First-principles data

In5As4Sb in R3m, at 2 GPa by GGA-PBEsol (remark: without LO-TO splitting) -> highest-frequency Γ mode without LO–TO splitting 226 cm^-1
triclinic InBrCl<sub>2</sub> in P1, no. 1 by r2SCAN+D4 -> cell volume per atom 28.6 Å^3/atom
tetragonal ZnHfN<sub>2</sub> in I-42d, no. 122 by MVS -> calculated minimum direct energy gap 3.283 eV
monoclinic Al<sub>2</sub>Ge<sub>2</sub>O<sub>7</sub> in C2/m, no. 12 by DFT-LDA -> hole effective mass (harmonic mean over directions) 1.808 m_e
monoclinic In<sub>2</sub>Te<sub>2</sub>BrI in Cm, no. 8 by rVV10 -> cell volume per atom 37.6 Å^3/atom
monoclinic Cu<sub>4</sub>Zr<sub>2</sub>Se<sub>5</sub>S in Cm, no. 8 by PET-OMAD-S+D3(BJ) (machine-learned potential) -> isotropic aggregate V<sub>S</sub> 2.145 km s⁻¹, θ<sub>D</sub> from elastic constants 269.6 K
trigonal Sn<sub>2</sub>GeSTe<sub>2</sub> in P3m1, no. 156, at 4 GPa by HSE -> calculated minimum direct energy gap 0.290 eV
YMn2GeSi in I4mm by DFT-LDA (remark: doubtful: it includes the strain energy of another functional's geometry) -> ΔE<sub>f</sub> -0.56 eV/atom
tetragonal YTi<sub>2</sub>Ru<sub>3</sub> in P4/mmm, no. 123 by HSE -> lowest optical-branch frequency at the BZ center (negative for an imaginary mode) 96.02 cm^-1
monoclinic TaTiGe<sub>2</sub> in P2/m, no. 10 by GGA-PBEsol -> lowest optical-branch frequency at the BZ center (negative for an imaginary mode) 25.09 cm^-1
tetragonal Mg<sub>3</sub>Au<sub>4</sub>Al in P4/mmm, no. 123 by r2SCAN+D3(BJ)-ATM+SOC -> cell volume per atom 16.8 Å^3/atom
hexagonal TiPdGe in P-62m, no. 189, -1% uniaxial strain along [11-20] by N12 -> density of states within about 0.2 eV of the Fermi energy 0.520 states/eV per atom, E<sub>strain</sub> 0.955 meV per atom, uniaxial stress (tension positive) -1.680 GPa
tetragonal Mo<sub>3</sub>Pt<sub>2</sub>Cu<sub>3</sub> in P-4m2, no. 115 by WC -> density of states within about 0.2 eV of the Fermi energy 0.634 states/eV per atom
chalcopyrite CuInS<sub>2</sub> in I-42d, no. 122 by B3LYP -> cell volume per atom 22.6 Å^3/atom; vs expt.: volume = 21.04 Å³/atom (diffraction)
orthorhombic Ag<sub>2</sub>CuIn in Pmm2, no. 25 by r²SCAN (remark: doubtful: it relaxed to a cell whose proportions differ from the given one's by over 8%; without LO-TO splitting) -> highest-frequency Γ mode without LO–TO splitting 163 cm^-1
orthorhombic CsCuSe in Cmcm, no. 63, +1.2% uniaxial strain along [100] by MACE-MPA-0+D3(BJ) (machine-learned potential) -> cell volume per atom 35.5 Å^3/atom